Calculated properties

1. ZrRh3B (#221): DFT (PBEsol) (remark: without LO-TO splitting) highest Γ-point phonon frequency 581 cm-1
2. Ba4PBiO (I4mm), +2.25% shear strain between [100] and [001]: DFT (PBEsol) (remark: without LO-TO splitting) highest Γ-point phonon frequency 290 cm-1
3. LaScTa2O8 (#5), biaxially strained by -3% in the (100) plane: DFT (PBEsol) (remark: without LO-TO splitting) highest Γ-point phonon frequency 815 cm-1
4. ScIrAg6 (#225): DFT (PBEsol) (remark: without LO-TO splitting) highest Γ-point phonon frequency 203 cm-1
5. K2NaLiS2 (#115): DFT (PBEsol) (remark: without LO-TO splitting) highest Γ-point phonon frequency 312 cm-1
6. CaCd2ZnSe4 (R3m), at 1 GPa: PET-MAD-S 1.6 (machine-learned potential) (remark: without LO-TO splitting) highest Γ-point phonon frequency 264 cm-1
7. InGa3Te3S (P3m1), +2% biaxial strain in the (0001) plane: rVV10 (remark: without LO-TO splitting) highest Γ-point phonon frequency 262 cm-1
8. Sr2MgWO6 (#2): PET-OMAD-S (machine-learned potential) (remark: without LO-TO splitting) highest Γ-point phonon frequency 837 cm-1; vs experimental value: Sr2MgWO6 (I4/m): highest zone-centre phonon = 857 cm⁻¹ (powder, Raman)
9. LiPd2Cu9 (#164): hybrid DFT (HSE06) (remark: without LO-TO splitting) highest Γ-point phonon frequency 371 cm-1
10. Ga2AlBP4 (#111), same cell size and shape as Ga2AlBAs4: DFT (PBEsol) (remark: without LO-TO splitting) highest Γ-point phonon frequency 489 cm-1
11. TiPtS3Te (#156), same cell size and shape as ZrPtS3Te: r²SCAN+D3(BJ) (remark: without LO-TO splitting) highest Γ-point phonon frequency 309 cm-1
12. Rb2BiSbO4 (#5), [100] axis strained uniaxially by -3%: DFT (PBEsol) (remark: without LO-TO splitting) highest Γ-point phonon frequency 587 cm-1
13. BaGeO3 (#148), +1% (11-20) biaxial strain, out-of-plane dimension fixed: DFT (PBEsol) (remark: without LO-TO splitting) highest Γ-point phonon frequency 658 cm-1
14. TiCrC2 (R3m): DFT (PBEsol) (remark: without LO-TO splitting) highest Γ-point phonon frequency 735 cm-1
15. Cd2Mg2S3Se (Pmm2), at 3 GPa: r²SCAN+D4 (remark: without LO-TO splitting) highest Γ-point phonon frequency 393 cm-1
16. NbWMo4 (Cmmm): SevenNet-l3i5 (machine-learned potential) (remark: without LO-TO splitting) highest Γ-point phonon frequency 214 cm-1